{"formula": "GeC₃", "sg": "Imm2", "case": "(100) slab, 5.7 Å thick layer", "xc": "PBE", "remark": "doubtful: it includes the strain energy of another functional's geometry", "surface energy per unit area [J m-2]": 0.7}
{"formula": "HfTa₄C₅", "sg": "C2/m", "case": "(100) slab, 18.2 Å thick layer", "xc": "r2SCAN", "vacuum work function [eV]": 4.5}
{"formula": "GeTiO4", "sg": "P-421m", "case": "(100) surface, 9.1 Å film", "xc": "rSCAN", "E_vac − E_VBM [eV]": 8.3}
{"formula": "Rb₄IrAuC₄", "sg": "P3̄m1", "case": "(112̄0) slab, 8.3 Å thick layer", "xc": "PBE", "electron affinity (EA) [eV]": 2.0}
{"formula": "Sb2SeTe2", "sg": "R3m", "case": "sheet, 2 layers", "xc": "PBE+D3(BJ)", "remark": "doubtful", "E_vac − E_VBM [eV]": 5.2}
{"formula": "W₃Mo₂", "sg": "C2/m", "case": "(001) slab, 10.0 Å thick layer", "xc": "r2SCAN", "near-Fermi-level density of states (DOS, window half-width ≈ 0.2 eV) [states/eV per atom]": 0.621}
{"formula": "LiNiP₂O₇", "sg": "C2", "case": "neutral O vacancy (site 3 of 4), periodic cell with 33 atoms", "xc": "HSE06", "net spin magnetisation per cell [μ_B]": 5, "highest spin moment of any atom [μ_B]": 1.693}
{"formula": "Ca₁₂N₄As₃P", "sg": "Pm", "xc": "PBE", "electron band mass [mₑ]": 0.37}
{"formula": "CoNi₃", "sg": "I4/mmm", "xc": "PET-OMat-S (machine-learned potential)", "remark": "without LO-TO splitting", "highest optical phonon frequency at Γ [cm⁻¹]": 275}
{"formula": "GeP", "case": "nanosheet", "xc": "PBE", "computed largest gap near EF [eV]": 1.616, "computed electronic gap between occupied and empty levels [eV]": 1.616}
{"formula": "Co₃NiFe₈", "sg": "Pm3̄m", "case": "neutral Ni on the Co site, periodic cell with 24 atoms", "xc": "r2SCAN", "near-Fermi-level density of states (DOS, window half-width ≈ 0.4 eV) [states/eV per atom]": 0.590, "spin polarization around the Fermi energy [%]": -54.84, "net spin magnetisation per cell [μ_B]": 56.79, "highest spin moment of any atom [μ_B]": 2.996}
{"formula": "SrGe2", "sg": "P-3m1", "case": "(11-20) surface, 12.5 Å film", "xc": "PBE", "average distance from each atom to its closest neighbor [Å]": 2.786, "slab thickness between the outermost nuclei [Å]": 10.81, "separation of the closest pair of atoms [Å]": 2.510}
{"formula": "WMoSi₄", "sg": "C2/m", "case": "(100) slab, 12.2 Å thick layer", "xc": "PBE", "near-Fermi-level density of states (DOS, window half-width ≈ 0.2 eV) [states/eV per atom]": 0.459}
{"formula": "BiSbSeTe2", "sg": "R3m", "xc": "HSE06@PBE", "computed energy gap [eV]": 0.4}
{"formula": "MgZnGe2O6", "sg": "R3", "xc": "PBE", "electron band mass [mₑ]": 0.27}
{"formula": "Al₃GaN₄", "sg": "Pm3̄m", "xc": "r²SCAN+D3(BJ)", "computed largest gap near EF [eV]": 2.532, "computed electronic gap between occupied and empty levels [eV]": 2.532, "measured": "Al0.75Ga0.25N (alloy, wurtzite, P63mc): band gap 5.25 eV (film, 300 K, deep-UV photoluminescence)"}
{"formula": "GaTeCl", "sg": "Pnnm", "case": "nanosheet, 2-layer", "xc": "r²SCAN+D3(BJ)", "hole effective mass (harmonic mean over directions) [mₑ]": 0.323}
{"formula": "VO₂", "case": "(001)-oriented slab, roughly 7 Å in thickness, outermost V sites occupied by Ti", "xc": "PBE", "net spin moment [Bohr magnetons per atom]": 0.2}
{"formula": "Hf2CN", "sg": "P4/mmm", "xc": "SCAN", "volume per atom [Å3/atom]": 12}
{"formula": "Hf₂Ti₂C₃N", "sg": "R3̄m", "case": "P dopant on a C site (next to 6 Hf), 8.33% P-doped", "xc": "PBEsol", "near-Fermi-level density of states (DOS, window half-width ≈ 0.4 eV) [states/eV per atom]": 0.256}
{"formula": "Sc2InN3", "sg": "P-3m1", "xc": "PBE", "volume per atom [Å3/atom]": 12}
{"formula": "Al₂NP", "sg": "R3m", "case": "neutral P on the Al site (4-fold site), 28 atoms per supercell, pure elements as reference", "xc": "PBEsol", "defect formation enthalpy ΔHf [eV]": 1.6}
{"formula": "GaNbO₄", "sg": "Cmmm", "case": "(010) slab, 6.7 Å thick layer", "xc": "PBE", "E_vac − E_VBM [eV]": 7.2}
{"formula": "Mg₂ZnCd₃O₆", "sg": "Cm", "case": "Ni dopant on a Cd site (site 2 of 3), 1 of 6 replaced", "xc": "optB88-vdW", "net spin magnetisation per cell [μ_B]": 2.042, "highest spin moment of any atom [μ_B]": 1.537}